First-principles data

Sn2Ni2TiSc (R3m) by DFT-r2SCAN → surface energy of the most stable facet and termination 1.23 J/m^2, WF of the most easily formed facet in its most stable termination 4.14 eV
LiSbTe2 (R-3m) by r2SCAN+rVV10 → V/N 28 A^3/atom
1T-Gd2CCl2 by r2SCAN+rVV10 → V/N 22 A^3/atom [expt.: volume 23.20 Å³/atom (diffraction)]
Ag8Zn3Sc4ZrF28 (P1), (100) surface by DFT-r2SCAN → surface energy γ 0.4 J/m^2
Cd2Ge2As3P (C2) by r2SCAN+rVV10 → computed direct gap E_g^dir 0.44 eV
GeS2 (P42/nmc) by HSE06+D3 → V/N 21 A^3/atom [expt.: GeS2 (I-42d): volume 22.88 Å³/atom (diffraction)]
Rh5Fe11 (P4/mmm) by DFT-r2SCAN → shear modulus μ 100 GPa, tensile modulus 258 GPa
InZnCsSe3 (Cmcm) by r2SCAN+rVV10 → formation enthalpy -1.0 eV atom⁻¹
Zr4Rh2N (Fd-3m) by DFT-r2SCAN → crystal density 8.16 g cm⁻³, energy above the convex hull of competing phases -4 meV/atom, E_coh per atom 6.58 eV atom⁻¹, electronic density of states at the Fermi level N(E_F) 0.88 per eV per atom
Ca2Ga3 (Cmcm), (010) surface by DFT-r2SCAN (remark: on (010), next to Ca and Ga) → energy of dissociatively adsorbed H2 with adjacent fragments, using the r²SCAN functional -0.51 eV
CrB-type SrGe (Cmcm), (010) surface by RPBE → H adsorption energy (RPBE) -0.01 eV
K3I2Br (P-3m1) by DFT-r2SCAN → total magnetic moment per atom 0.0 μB/atom